ordered W0.2Mo0.8 in Fmmm (-1% biaxial strain parallel to (001)) was studied in EAM (force field), where its volume equals 16 Å³/atom.
MnSnSe3 in R3 (+1% [0001] uniaxial strain) was studied in MACE-MPA-0 (machine-learned potential), where its volume equals 25 Å³/atom.
CsCl-type NiMn (at a pressure of 16 GPa) was studied in r2SCAN, where its volume equals 11 Å³/atom. In the lab, NiMn (Pm-3m) at ambient pressure shows a volume of 13.23 Å³/atom (diffraction).
Within PET-OMAD-S (machine-learned potential), InGa2P3 in P3m1 (-2.4% biaxial strain parallel to (11-20)) is found to have a volume of 21 Å³/atom.
Within PBE, NaCo3C in Amm2 is found to have a volume of 11 Å³/atom.
Cu2SiP2Cl2 in Fmm2 was studied in PBE, where its volume equals 24 Å³/atom.
Within PET-MAD-S 1.6 (machine-learned potential), Ga3AsSb2 in P3m1 is found to have a volume of 27 Å³/atom.
Within PBEsol, Ca2TiSnO6 in Pmm2 is found to have a volume of 13 Å³/atom.
ordered Sn0.375Si0.125Ge0.5 in P3m1 (-1.2% biaxial strain parallel to (11-20)) was studied in PET-OMAD-S+D3(BJ) (machine-learned potential), where its volume equals 25 Å³/atom.
Within PBE, HfGeO4 in Pc is found to have a volume of 11 Å³/atom. In experiments on HfGeO4 (I41/a), the volume is 10.34 Å³/atom (diffraction).
B20 MnSi in P213 was studied in SevenNet-l3i5 (machine-learned potential), where its volume equals 12 Å³/atom. Experimentally, it has a volume of 11.82 Å³/atom (diffraction).
Cd6Zn2S3Se5 in R3m was studied in PET-OMAD-S (machine-learned potential), where its volume equals 20 Å³/atom.
Within WC, rammelsbergite (NiAs2) in Pnnm (+0.8% biaxial strain parallel to (001)) is found to have a volume of 16 Å³/atom. In experiments on unstrained NiAs2 (Pnnm), the volume is 16.29 Å³/atom (diffraction).
RuCoNiSi6 in Imm2 was studied in PET-OMat-S (machine-learned potential), where its volume equals 14 Å³/atom.
NaI in Fm-3m (+0.5% biaxial strain in the (111) plane) was studied in PET-OMAD-S+D3(BJ) (machine-learned potential), where its volume equals 31 Å³/atom. In experiments on unstrained NaI (Fm-3m), the volume is 33.90 Å³/atom (diffraction).
Within r2SCAN, Mg3FeSi2O8 in Pmc2_1 (-1% biaxial strain parallel to (001)) is found to have a volume of 10 Å³/atom.
InAlPSb in P3m1 was studied in SevenNet-l3i5 (machine-learned potential), where its volume equals 28 Å³/atom.
IrPdCo2Ge4 in Pm was studied in PBE, where its volume equals 15 Å³/atom.
Within PET-OMat-S (machine-learned potential), Li2La2Ti3O10 in I4/mmm (-2% biaxial strain parallel to (110)) is found to have a volume of 11 Å³/atom.
Within PET-OMat-S (machine-learned potential), Al3PAsSb in Cm is found to have a volume of 25 Å³/atom.
Ba2ZrSnO6 in P4/mmm was studied in WC, where its volume equals 15 Å³/atom.
ZrCl4 in P2/c (-2.4% biaxial strain parallel to (001)) was studied in PET-OMat-S+D3(BJ) (machine-learned potential), where its volume equals 27 Å³/atom. Experiment gives unstrained ZrCl4 (P2/c) a volume of 27.82 Å³/atom (diffraction).
Within PBE+U, KZnFeF6 in Imma is found to have a volume of 16 Å³/atom.
Within vdW-DF, Rb2SiF6 in Fm-3m (-1% uniaxial strain along [111]) is found to have a volume of 17 Å³/atom.